First-principles data

1. hexagonal gallium nitride (P6_3/mmc): GW (G₀W₀@PBE) computed band gap 2.37 eV; vs lab value: GaN (P63mc): band gap = 3.4 eV (bulk)
2. InGaSb2 (P3m1), -3.6% uniaxial strain along [11-20]: HSE06 hybrid DFT (remark: doubtful: the step to a band edge, which was taken from another method's bands, may not hold here) computed band gap 0.00 eV; vs lab value: unstrained Ga0.5In0.5Sb (alloy, F-43m): band gap = 0.43 eV
3. tetragonal Ga6GdNa (P4/mmm), -4.5% biaxial strain in the (110) plane, other dimensions held: DFT (PBE) density of states within about 0.2 eV of the Fermi level 0.440 states/eV per atom, spin polarisation near the Fermi level -8.50 %, largest spin moment on one atom 6.789 μB, energy relative to the unstrained cell 32.56 meV/atom, mean in-plane stress, positive in tension -6.449 GPa
4. trigonal Al2PAs (P3m1): r2SCAN meta-GGA computed band gap 2.09 eV
5. orthorhombic Hf2SrBaO6 (Pmm2), +3% biaxial strain in the (100) plane: HSE06@PBE computed band gap 5.32 eV
6. cubic TiCrSr2O6 (Fm-3m): r2SCAN meta-GGA computed band gap 0.00 eV
7. rhombohedral HoLiSe2 (R-3m): DFT (PBEsol) magnetic moment 0.98 μB per atom
8. zinc-blende InP (F-43m): GW (G₀W₀@LDA) computed band gap 1.27 eV; vs lab value: band gap = 1.35 eV (cubic (-43m))
9. tetragonal Al2PtRh (P4/mmm), -2.25% biaxial strain in the (001) plane, other dimensions held: DFT (PBE) density of states within about 0.2 eV of the Fermi level 0.433 states/eV per atom, mean Fermi velocity 5.432 10⁵ m/s
10. 2H-SnS2 (P-3m1), -3.6% biaxial strain in the (0001) plane, other dimensions held: r²SCAN+D3(BJ) energy relative to the unstrained cell 35.61 meV/atom, mean in-plane stress, positive in tension -7.349 GPa
11. WCr2B3 (Amm2), +2% biaxial strain in the (001) plane, other dimensions held: PET-OMat-S (machine-learned potential) energy relative to the unstrained cell 14.54 meV/atom, mean in-plane stress, positive in tension 12.18 GPa
12. rhombohedral NiFe3Na3O8 (R-3m), +0.8% biaxial strain in the (0001) plane: DFT (PBE) (remark: doubtful) density of states within about 0.4 eV of the Fermi level 0.536 states/eV per atom, spin polarisation near the Fermi level -97.24 %, largest spin moment on one atom 1.214 μB
13. NiFe (Fmmm): DFT (PBEsol) formation energy -0.02 eV per atom
14. calcite-type gallium borate, +2.4% biaxial strain in the (0001) plane, other dimensions held: GLLB-SC computed smallest direct gap 5.983 eV
15. hexagonal ScInZn4O7 (P6_3/mmc), +3% biaxial strain in the (0001) plane, other dimensions held: r2SCAN meta-GGA energy relative to the unstrained cell 24.12 meV/atom, mean in-plane stress, positive in tension 9.821 GPa
16. Cd3Cu3P4 (P-42m): DFT (PBEsol) computed band gap 0.00 eV
17. hexagonal Ge5Sn (P-62m): GFN1-xTB (tight binding) lowest optical phonon at the zone centre (negative if imaginary) 43.67 cm⁻¹
18. tetragonal SnHf2SiO8 (I-4m2), +4.5% biaxial strain in the (100) plane: PBE0@PBE computed smallest direct gap 5.383 eV
19. rhombohedral Al2LuLaO6 (R32), +1.2% biaxial strain in the (0001) plane: DFT (PBEsol) volume 10.5 Å³ per atom
20. monoclinic Zn5CdS3Se3 (Cm), -0.5% biaxial strain in the (001) plane: Stillinger-Weber (force field) volume 22.1 Å³ per atom
21. WNbS2Se2, sheet, +1.5% biaxial strain in its plane: DFT-LDA (remark: doubtful) work function 5.55 eV
22. monoclinic Al3As2Sb (Cm), +1% biaxial strain in the (001) plane: r2SCAN meta-GGA longest distance from Sb to its first shell of neighbours 2.665 Å, strain normal to the (001) plane -0.775 %
23. cubic Ni20MnSc2C6 (Fm-3m): DFT (PBE) lattice constant a 10.47 Å
24. cubic zirconium monoarsenide (Fm-3m), +1.5% biaxial strain in the (001) plane: DFT (PBE) (remark: doubtful) energy relative to the unstrained cell 7.550 meV/atom
25. orthorhombic HgSnSeTe (Pmm2), -3% uniaxial strain along [001]: MACE-MPA-0 (machine-learned potential) energy relative to the unstrained cell 1.330 meV/atom, uniaxial stress, positive in tension -0.463 GPa
26. N-phase sodium niobate: DFT-LDA volume 11.5 Å³ per atom; vs lab value: volume = 11.93 Å³/atom (84 K, diffraction)
27. monoclinic Fe2Cs4O5 (C2/c): PBE+U computed gap between filled and empty bands at the mesh's k-points, which can be wider than the band gap (0 if under 0.1 eV) 2.66 eV
28. monoclinic Ni6Ir2GeSi7 (Pm), +1% biaxial strain in the (001) plane: DFT-LDA density of states within about 0.4 eV of the Fermi level 0.275 states/eV per atom
29. trigonal MoZrN2 (P-3m1): DFT-LDA density of states within about 0.2 eV of the Fermi level 0.321 states/eV per atom, mean Fermi velocity 3.655 10⁵ m/s, shear modulus (Hill average) 197.6 GPa, Young's modulus (Hill average) 490.5 GPa, elastic constant C11 490.0 GPa, elastic constant C12 190.2 GPa
30. B1 holmium antimonide: SevenNet-l3i5 (machine-learned potential) volume 29.5 Å³ per atom; vs lab value: volume = 28.79 Å³/atom (diffraction)
31. trigonal Nb2GeO6 (P-3m1): DFT (PBEsol) computed band gap 1.41 eV
32. NaCl-type yttrium monosulfide: DFT-LDA density of states within about 0.2 eV of the Fermi level 0.415 states/eV per atom, mean Fermi velocity 9.549 10⁵ m/s